Computed values

Pb3HfZr2O9 (space group P3m1), +3% (0001) biaxial strain, out-of-plane dimension fixed; DFT (PBEsol); mean distance to the nearest neighbour 2.128 Å; shortest distance from Hf to its first shell of neighbours 2.046 Å; longest distance from Hf to its first shell of neighbours 2.197 Å
Al3P2As (space group Imm2), under biaxial strain of +2.4% in the (001) plane; GFN1-xTB (tight binding); volume 21.9 Å³ per atom
SrMg2CdH8 (space group P-3m1); DFT (PBE); mean electron mass 0.38 electron masses
Sn5ZnSSe5 (space group Pm); PET-OMat-S (machine-learned potential); energy of formation -0.44 eV per atom
Sr2MgPb2O7 (space group P-421m); SevenNet-0 (machine-learned potential); volume 18.0 Å³ per atom
HgGaS2Cl (space group P2/m), fixed CdGaS2Cl cell; DFT (PBE); mean distance to the nearest neighbour 2.496 Å; mean distance from the Hg site to its 6 nearest neighbours 2.732 Å
FePtNi2 (space group P2/m); LAK; density of states within about 0.2 eV of the Fermi level 0.600 states/eV per atom; mean Fermi velocity 4.030 10⁵ m/s; spin polarisation near the Fermi level -57.65 %; largest spin moment on one atom 3.221 μB
PtCo2Si6 (space group Immm); DFT (PBEsol); density of states within about 0.2 eV of the Fermi level 0.276 states/eV per atom
wurtzite InAs (space group P63mc); PET-OMat-S (machine-learned potential); lowest optical phonon at the zone centre (negative if imaginary) 40.37 cm⁻¹
MnPdCo2 (space group P4mm), +0.75% uniaxial strain along [001]; DFT (PBE); net moment 1.74 μB per atom
zinc-blende ZnSe (space group F-43m), +3.6% biaxial strain in the (001) plane, other dimensions held; DFT (PBEsol) (remark: doubtful); mean electronic relative permittivity 7.863; long-wavelength refractive index (mean over directions) 2.804 [lab value: unstrained ZnSe (F-43m): refractive index = 2.4462 (polycrystal, at 2000 nm, 293 K); unstrained ZnSe (zincblende, F-43m): electronic permittivity = 6.1]
ScSbSTe2 (space group R3m); PBE+D3(BJ) (remark: doubtful); density of states within about 0.2 eV of the Fermi level 0.018 states/eV per atom
BiTaC2 (space group P3m1), fixed BiVC2 cell; PBE+D3(BJ); mean distance to the nearest neighbour 2.117 Å; mean distance from the Ta site to its first shell of neighbours 2.066 Å
TiNbW2Co8 (space group P3m1), +2.25% biaxial strain in the (11-20) plane, other dimensions held; DFT (PBEsol); net moment 0.24 μB per atom
defect chalcopyrite CdGa2Se4 (space group I-4), +3% biaxial strain in the (001) plane; DFT (PBEsol); theoretical smallest direct gap 1.353 eV [lab value: unstrained CdGa2Se4 (I-4): smallest direct gap = 2.43 eV (direct, optical absorption)]
rhombohedral aluminium fluoride; DFT (PBE); volume 11.6 Å³ per atom [lab value: volume = 10.90 Å³/atom (diffraction)]
CdI2-type hafnium disulfide, under biaxial strain of -0.5% in the (0001) plane; PBE+D3(BJ); energy relative to the unstrained cell 0.653 meV/atom; mean in-plane stress, positive in tension -0.875 GPa
EuNd2Ta2O9 (space group Cmc21); PBE+U; energy of formation -3.59 eV per atom
ordered GaP0.5As0.25Sb0.25 (space group Pmm2), under biaxial strain of -2% in the (100) plane; SevenNet-0+D3(BJ) (machine-learned potential); energy relative to the unstrained cell 6.445 meV/atom; mean in-plane stress, positive in tension -2.303 GPa
SrCd2Ag (space group P4/mmm); PBE+D4; mean Fermi velocity 5.660 10⁵ m/s
TaMo5N6 (space group C2/m); DFT (PBEsol); shortest distance from Ta to its first shell of neighbours 2.165 Å; longest distance from Ta to its first shell of neighbours 2.176 Å
ordered In0.75Al0.25P (space group P-43m), under biaxial strain of -2.4% in the (001) plane; WC; hole mass (harmonic mean over directions) 0.238 m_e; energy relative to the unstrained cell 9.240 meV/atom; mean in-plane stress, positive in tension -2.511 GPa
HfSn2Se6, 2D form, +0.75% equibiaxial in-plane strain; DFT (PBEsol); energy relative to the unstrained cell 0.944 meV/atom; mean in-plane stress, positive in tension 0.562 N/m
ordered TiTa0.5Nb0.5Ru2 (space group Pmmm); AM05; volume 14.7 Å³ per atom